Computed values

Na₂NbS₆Ta (#146) by PBE → average volume per atom 21.9 Å3/atom
rock salt LaSe (#225), neutral missing La atom (VLa), 32-atom supercell by PBE → density of electronic states g(E) within roughly 0.4 eV on either side of the Fermi level 0.553 states/eV per atom
Cd₂Se₃Zn (#119) by HSE06@PBE → theoretical VBM–CBM gap 1.45 eV [expt.: Cd2Se3Zn (alloy, P63mc): band gap = 1.99 eV (295 K, photoluminescence)]
Cd₄SSe₃ (#215), neutral missing S atom (VS), relative to the pure elements, supercell of 32 atoms by PET-OMat-S (machine-learned potential) → formation energy 2.64 eV
OSn, neutral missing O atom (VO) in a sheet, in the oxygen-rich limit, using a cell of 36 atoms by MACE-MPA-0 (machine-learned potential) → formation energy 2.87 eV
Ge₃N₈Si₃ (#174) by HSE06@PBE → theoretical widest band gap in the vicinity of the Fermi level 4.473 eV, theoretical electronic gap between occupied and empty levels 4.473 eV
orthorhombic GeS (Pnma), sheet, 2 layers by revPBE → electron affinity 3.28 eV [expt.: GeS (Pnma): electron affinity = 4.11 eV (photoemission ionisation energy minus band gap)]
CuW(110) surface (#67), 10.2 Å thick film by PBEsol (remark: doubtful) → DOS at EF 0.613 states/eV per atom